Formula & Symmetry & Method & B$_0$ [GPa] & lab value \\
\hline
Sc$_3$Ga$_4$ & Immm, no. 71 & DFT-PBEsol & 85 & - \\
Co$_2$Sn$_3$S$_3$ & R$\bar{3}$, no. 148 & DFT (r2SCAN) & 99 & - \\
CaLaGa$_3$ & Cmcm, no. 63 & DFT (r2SCAN) & 57 & - \\
Mg2TaN3 & Cmc21 & DFT (r2SCAN) & 130 & - \\
CaFeAl$_4$ & Pmma, no. 51 & DFT (r2SCAN) & 73 & - \\
AgCdAlTe$_3$ & Cm, no. 8 & DFT (r2SCAN) & 44 & - \\
Sr$_2$Ti$_2$Sb$_2$OF$_2$ & I4/mmm, no. 139 & DFT (r2SCAN) & 72 & - \\
Mn$_3$Fe$_3$Ga$_2$ & Pmmm, no. 47 & DFT (r2SCAN) & 122 & - \\
Zn$_2$SiO$_4$ (zinc silicate) & I$\bar{4}$2d, no. 122 & DFT (r2SCAN) & 150 & - \\
BiCuOTe (bismuth copper oxytelluride) & P4/nmm, no. 129 & DFT-PBEsol & 78 & - \\
Sr3ZnNb2O9 & P-3m1 & DFT (r2SCAN) & 157 & - \\
AlSiCN & P3m1, no. 156 & DFT (r2SCAN) & 217 & - \\
YMg$_3$Ga$_2$ & Immm, no. 71 & DFT (r2SCAN) & 54 & - \\
Zn$_2$AsI & I$\bar{4}$2d, no. 122 & r²SCAN+rVV10 & 43 & - \\
α-cristobalite gallium phosphate & - & DFT (r2SCAN) & 19 & - \\
rhombohedral antimony(III) telluride & - & DFT (r2SCAN) & 22 & bulk modulus = 30.2 GPa (powder, high-pressure X-ray diffraction) \\